## β-BiFeO3 in Pnma
MACE-MPA-0 (machine-learned potential) results
mean atomic volume: 12.5 Å3/atom
measured: BiFeO3 (R3c): volume 12.48 Å³/atom (diffraction)

## In<sub>2</sub>O<sub>3</sub> in P-3m1
LAK results
mean atomic volume: 12.8 Å3/atom
measured: In2O3 (R-3c): volume 12.61 Å³/atom (diffraction)